Simulation summary

r2SCAN+D3(BJ) predicts that tetragonal vanadium telluride V3Te2 [I4/mmm, no. 139] (remark: without LO-TO splitting) has a highest Γ-point phonon frequency of 347 1/cm.

r2SCAN0 gives orthorhombic rubidium palladium oxide Rb2PdO2 [Cmc21, no. 36] (on the lattice of K2PdO2) a calculated electronic band gap of 4.36 eV.

PBEsol gives hexagonal CrB2 (chromium diboride) [P63/mmc, no. 194] a DOS within ~0.4 eV of EF of 0.387 states/eV per atom.

HSE06+BSE gives beta-tellurium trioxide (at 8 GPa) a refractive index n at 589 nm with electron-hole interaction of 2.179.

PBEsol predicts that rhombohedral Ba2CaZn3O3S3 [R3, no. 146] has a calculated smallest direct gap of 2.436 eV.

r²SCAN gives wurtzite zinc sulphide [P63mc, no. 186] (-4.5% uniaxial strain along [1-100]) an average transverse strain of 1.329 %.

PBEsol gives rhombohedral In4NP3 [R3m, no. 160] (+1% biaxial strain in the (0001) plane) a min. optical phonon freq. at Γ (imag. as negative) of 40.75 1/cm.

PBEsol gives monoclinic magnesium lead tin selenide Mg2PbSnSe4 [P2/m, no. 10] (on the lattice of Mg2PbSnS4) an average nearest-neighbor distance of 2.703 Å and an average distance from the Se site to its 6 nearest neighbors of 2.773 Å.

r2SCAN+rVV10 gives trigonal Ge3SSe5 [P3m1, no. 156] an E_form of -0.19 eV/atom.

HSE06 predicts that tetragonal intermetallic Mg4LaZn [P4/mmm, no. 123] has a min. optical phonon freq. at Γ (imag. as negative) of 68.94 1/cm.

PET-OMat-S (machine-learned potential) predicts that tetragonal Sc2PN [P4/mmm, no. 123] (at 4.5 GPa) (remark: without LO-TO splitting) has a highest Γ-point phonon frequency of 449 1/cm.

r²SCAN gives La2Ni3Ge [P-6m2] (-1% biaxial strain in the (0001) plane) a V/N of 19.9 Å³/atom.

PBEsol predicts that orthorhombic ordered ZnS0.4Se0.6 [Imm2, no. 44] (+2.4% uniaxial strain along [010]) has a min. optical phonon freq. at Γ (imag. as negative) of 56.77 1/cm, an average high-frequency dielectric constant of 6.904 and a direction-averaged n(0) of 2.627.

r²SCAN gives BaRuAs [P4/nmm] (-2% biaxial strain in the (001) plane) a strain along the (001) plane normal of 1.571 %.

r2SCAN+rVV10 predicts that triclinic Sc2Si4O11 [P-1, no. 2] has an effective mass of electrons of 1.43 m0.

PBEsol predicts that orthorhombic intermetallic Re2FeAl [Pmmm, no. 47] has a spin polarization near EF of 9.28 % and a maximum zone-centre phonon frequency ω_max of the modelled cell of 406.9 1/cm.

r2SCAN+D3(BJ)-ATM predicts that monoclinic yttrium lutetium oxide YLu3O8 [Cm, no. 8] has an effective mass of electrons of 4.11 m0.

r2SCAN+SOC gives monoclinic HgCN2 (mercury(II) cyanamide) [P21/c, no. 14] (+1.5% biaxial strain in the (010) plane) a calculated smallest direct gap of 2.510 eV.

DD-RSH-CAM gives tetragonal AgMgZnGaS4 [I-4, no. 82] a calculated electronic band gap of 3.69 eV.

PET-OMat-S (machine-learned potential) predicts that Ga4AlSb2As3 [R3m] has a min. optical phonon freq. at Γ (imag. as negative) of 37.28 1/cm, a mean phonon thermal conductivity κph at a temperature of 300 K of 15.16 W/(m K), a κL perpendicular to c at 300 K of 17.16 W/(m K), a lattice thermal conductivity in the c direction at 300 K of 11.15 W/(m K) and a Tr(κL)/3 at 300 K with zero isotopic mass variance of 15.40 W/(m K).

r²SCAN gives WP4 [C2/m] an average distance from the W site to its 6 nearest neighbors of 2.425 Å.

r²SCAN predicts that tetragonal PbSe2 (lead diselenide) [I4/mcm, no. 140] has a unit-cell edge length a of 6.478 Å, a unit cell dimension c of 7.799 Å, a calculated density of 7.410 g/cm^3, an average nearest-neighbor distance of 2.653 Å and a mean Se NN distance of 2.377 Å. In experiments on PbSe2 (I4/mcm), a = 6.427, c = 7.703 Å (powder X-ray diffraction).

PET-OMAD-S (machine-learned potential) gives orthorhombic rubidium niobium sulfide RbNbS3 [Amm2, no. 38] a V/N of 23.5 Å³/atom.

PBEsol+DMFT gives trigonal hafnium titanium telluride HfTi2Te6 [P-31m, no. 162] a highest long-lived on-site d-electron moment in the paramagnetic (PM) phase of 0.124 μB, a max. instantaneous d moment of 1.532 μB and a quasiparticle mass renormalization of 1.129.

SCAN predicts that orthorhombic Ga2Al2N3As [Cmm2, no. 35] (on the lattice of Ga2Al2N3P) has a calculated electronic band gap of 0.00 eV.

PBEsol gives tetragonal cesium rubidium sulfide CsRbS [P42/mmc, no. 131] a second-order elastic constant C13 of 10.10 GPa, a second-order elastic constant C33 of 29.29 GPa, a second-order elastic constant C44 of 4.74 GPa, a Poisson's ratio (Voigt–Reuss–Hill average) of 0.327, a longitudinal sound velocity vl (polycrystalline) of 2.711 km/s and a polycrystalline shear wave velocity of 1.376 km/s.

HSE06 predicts that tetragonal Ba4SbSe2Br [I4/mmm, no. 139] has an E_form of -2.00 eV/atom.

r²SCAN gives tetragonal strontium copper silicide SrCu2Si2 [I4/mmm, no. 139] a unit-cell edge length a of 4.177 Å, a unit cell dimension c of 9.885 Å, a calculated density of 5.216 g/cm^3 and an average nearest-neighbor distance of 2.583 Å. Experiment gives it a = 4.2 Å.

r2SCAN+D3(BJ) predicts that 1T-vanadium diselenide (+0.8% biaxial strain in the (0001) plane) has a total magnetic moment per atom of 0.36 μB per atom.

r²SCAN gives Li2MgSnTe4 [P2/m] a min. optical phonon freq. at Γ (imag. as negative) of 37.65 1/cm.

HSE12s gives monoclinic intermetallic La2Rh2Ag [P2/m, no. 10] (+2.4% biaxial strain in the (001) plane) a V/N of 24.5 Å³/atom.

PBEsol predicts that hexagonal Sc2PBi [P63/mmc, no. 194] (at 0.5 GPa) has a V/N of 21.5 Å³/atom.